Calculated properties

When magnesium silicon nitride (MgSiN2) (R3m) (cell parameters taken from MgGeN2) is calculated with HSEsol, the calculated energy gap is 2.21 eV. Experiment gives unstrained MgSiN2 (Pna21) a band gap of 5.6 eV (X-ray emission and absorption).
We ran HSE06@PBE on InGaPAs (R3m) (-1% (0001) biaxial strain) and found that its calculated minimum direct energy gap is 0.839 eV.
When orthorhombic lanthanum scandium oxide (+1% (001) biaxial strain) is calculated with DFT (PBE), the harmonic mean of the directional hole effective masses is 1.532 m_e.
We ran PET-MAD-S 1.6 (machine-learned potential) on W2ReO9 (P-3m1) (+1.6% (0001) biaxial strain) and found that its E_strain is 6.234 meV atom⁻¹ and its mean in-plane stress (negative in compression) is 4.579 GPa.
We ran rigid-ion Morse (force field) on magnesium ferrite (MgFe2O4) (I4_1/amd) (ε = -2.4% along [100], all other strain components zero) (remark: doubtful) and found that its E_strain is 5.515 meV atom⁻¹ and its uniaxial stress (tension positive) is -7.253 GPa.
We ran DFT-LDA on InGaAlN3 (Cm) and found that its me* is 0.18 m_e.
We ran GFN1-xTB (tight binding) on Si4C3Ge (Pmm2) (at p = 8 GPa) and found that its DOS within ~0.2 eV of EF is 0.146 states/eV per atom.
We ran PET-MAD-S 1.6 (machine-learned potential) on HfWC2 (R-3m) (+1.2% (11-20) biaxial strain) and found that its cell volume per atom is 11.4 Å³ per atom.
We ran EAM (force field) on A15 Zr3Au (Pm-3n) (-1% biaxial strain in the (110) plane) and found that its cell volume per atom is 22.9 Å³ per atom. Experiment gives unstrained Zr3Au (Pm-3n) a volume of 20.64 Å³/atom (diffraction).
When Pt3Se2Te4 (Cm) is calculated with PBE+D3(BJ), the DOS within ~0.2 eV of EF is 0.353 states/eV per atom.
We ran r²SCAN+rVV10 on bismuth oxyselenide (Bi2O2Se) (R3m) and found that its calculated minimum direct energy gap is 1.511 eV.
When α-cesium fluorosulfinate (-3% equibiaxial strain in (001), other strain components zero) is calculated with WC, the harmonic mean of the directional hole effective masses is 7.001 m_e.
We ran r2SCAN meta-GGA on AgCuAl (C2/m) (+1.5% (001) biaxial strain) and found that its DOS within ~0.2 eV of EF is 0.228 states/eV per atom and its mean in-plane stress (negative in compression) is 0.702 GPa.
We ran DFT (PBE) on Fe3Co2Pd (P4/mmm) and found that its magnetic moment per atom is 2.02 Bohr magnetons per atom.
We ran PBE+D3(BJ) on W2Mo2Se7Te (Pm) (+1% biaxial strain in the (001) plane) and found that its calculated energy gap is 0.69 eV.
We ran DFT-LDA on a sheet of In5GaS6 and found that its calculated energy gap is 1.96 eV.